Calculated properties

crystal & space group & case & functional & volume [Å³ per atom] & measured \\
\hline
In2 Mg1 & I4/mmm & - & vdW-DF-cx & 24.1 & - \\
TaP & P63/mmc & - & PBEsol & 18.8 & - \\
MgSiO3 post-perovskite & Cmcm & at 1.5 GPa & HSE06 & 8.0 & MgSiO3 (Pbca) at ambient pressure: volume 10.42 Å³/atom (diffraction) \\
Nb11 Ta1 & Cmmm & - & HSE06 & 17.9 & - \\
Ca1 O3 Zn2 & Immm & at 10 gigapascals & HSE06 & 10.8 & - \\
Ag1 Cu3 Pd5 & I4̄m2 & - & r2SCAN & 16.1 & - \\
cubic BaPuO₃ & - & - & HISS & 16.8 & BaPuO3 (Pnma): volume 16.84 Å³/atom (diffraction) \\
Cu7Cd & Fm-3m & - & SevenNet-0 (machine-learned potential) & 13.0 & - \\
zeta′-Au₅Sn & - & - & PBEsol & 17.9 & volume 17.88 Å³/atom (diffraction) \\
Al4 As1 Bi5 Ga2 & P3m1 & - & PBEsol & 30.3 & - \\
Al5N3PAs & Imm2 & +1% biaxial strain in the (010) plane & PET-OMat-S (machine-learned potential) & 14.5 & - \\
BaAgCuAs2 & P4/nmm & - & HSE12 & 21.5 & - \\